First-principles data

According to GFN1-xTB (tight binding), W4SSe7 (space group P3m1) (-2.4% biaxial strain in the (0001) plane) has a conduction-band effective mass of 0.53 m_0.

According to DFT (r2SCAN), Rh5B4 (space group P63/mmc) (at 10 GPa) (remark: doubtful) has a N(E) within ~0.4 eV of E_F of 0.300 states/eV per atom.

According to MACE-MPA-0 (machine-learned potential), Nb2Ti3N5 (space group I4/mmm) has a C44 of 80.76 GPa, a Poisson's ratio from the Hill-averaged bulk and shear moduli of 0.300, a longitudinal wave speed c_L in a polycrystal of 8.223 km s⁻¹, a transverse wave speed c_T in a polycrystalline solid of 4.398 km s⁻¹ and a θ_D from elastic constants of 675.7 K.

At the HSE06@PBE level, HfSnSi2O8 (space group I-4m2) (-1% uniaxial strain along [001]) shows a calculated direct gap E_g,dir of 4.830 eV.

At the DFT (PBE) level, CsCl-type RuAl shows a N(E) within ~0.2 eV of E_F of 0.787 states/eV per atom and a Fermi velocity averaged over the Fermi surface of 5.602 10⁵ m/s.

According to HSE06@PBE, a 2D sheet of ZrSnS4 (+1.5% uniaxial strain in its plane, at right angles to a shortest lattice vector) has a calculated energy gap of 1.07 eV.

At the DFT-LDA level, Pb2TiTaO6 (space group P4/mmm) (+0.8% uniaxial strain along [110]) shows a N(E) within ~0.2 eV of E_F of 0.270 states/eV per atom, an energy difference ΔE with respect to the unstrained lattice of 0.347 meV/atom and a σ_uniaxial (tensile > 0) of 1.262 GPa.

At the DFT (r2SCAN) level, B19 MoIr (space group Pmma) (-1% uniaxial strain along [010]) shows a V/N of 14.7 Å3/atom. In experiments on unstrained MoIr (Pmma), the volume is 14.64 Å³/atom (diffraction).

According to DFT (PBEsol), ZrHfSiO6 (space group P2) (+4.5% uniaxial strain along [010]) has a calculated direct gap E_g,dir of 4.706 eV.

According to PET-MAD-S 1.6 (machine-learned potential), AlPb2VO6 (space group Amm2) has an incompressibility of 110 GPa.

According to DFT (r2SCAN), PbSe (space group Cmcm) has a conduction-band effective mass of 0.15 m_0. When PbSe (Fm-3m) is measured, the electron mass is 0.3 m_e (density-of-states).

According to DFT (PBEsol), InAlS3 (space group P63/mmc) has a C13 of 48.25 GPa, a C33 of 161.8 GPa, a C44 of 43.01 GPa, a Poisson's ratio from the Hill-averaged bulk and shear moduli of 0.331, a longitudinal wave speed c_L in a polycrystal of 5.757 km s⁻¹ and a transverse wave speed c_T in a polycrystalline solid of 2.895 km s⁻¹.

According to MACE-MPA-0 (machine-learned potential), Sn2ZrHfO6 (space group R3m) has a C44 of 36.49 GPa.

According to DFT (PBEsol), GaAlAs2 (space group P-4m2) (-1.5% biaxial strain in the (001) plane) (remark: doubtful) has a static ε_r of 13.5.

At the PBEsol+U level, Sr2HfTiO6 (space group I4/m) (+2% biaxial strain in the (110) plane) shows an energy difference ΔE with respect to the unstrained lattice of 11.87 meV/atom and a mean biaxial stress (tension positive) of 7.151 GPa.

According to DFT (PBE), cubic CaF2 (+0.5% uniaxial strain along [001]) has a theoretical density of 3.081 g cm⁻³, a mean nearest-neighbour (NN) spacing of 2.391 Å, a shortest Ca nearest-neighbour distance of 2.391 Å, a longest Ca–neighbour distance in the first coordination sphere of 2.391 Å and a mean lateral strain ε_lat of -0.104 %. Experimentally, unstrained CaF2 (Fm-3m) has a density of 3.18 g/cm³ (natural).

At the DFT (PBEsol) level, Ag2InSn (space group P3m1) (-1% biaxial strain in the (0001) plane) shows a strain perpendicular to the (0001) plane of 0.948 %.

At the DFT (r2SCAN) level, WTi3O8 (space group C2/m) shows a V/N of 10.7 Å3/atom.

According to DFT-LDA, MnB2 (space group P6/mmm) (+1.6% biaxial strain in the (0001) plane, other dimensions held) has a net magnetic moment μ of 0.00 Bohr magnetons per atom. In the lab, unstrained MnB2 (AlB2 type, P6/mmm) shows a saturation moment per atom of 0.0633 μB.

According to DFT (PBE), ScSb3Se3Te3 (space group Cm) (at 1 GPa) has a calculated energy gap of 0.53 eV.

At the DFT-LDA level, Pt3Ni3Al2 (space group Pmmm) (remark: doubtful: it includes the strain energy of another functional's geometry) shows an enthalpy of formation of -0.59 eV per atom.

At the GW (G0W0@PBE) level, Ruddlesden-Popper Sr2SnO4 (space group I4/mmm) shows a calculated energy gap of 4.59 eV. Experiment gives Sr2SnO4 (Cmce) an optical gap of 4.6 eV (roughly, at an unstated temperature, by optical absorption).

According to DFT-LDA, a sheet of Al2InGaTeSe3 (-2% biaxial strain in its plane) (remark: doubtful) has an electron affinity χ of 4.10 eV.

At the SevenNet-0 (machine-learned potential) level, Ba2ZrPbO6 (space group P4/mmm) (remark: without LO-TO splitting) shows a highest Γ-point phonon frequency of 643 cm^-1.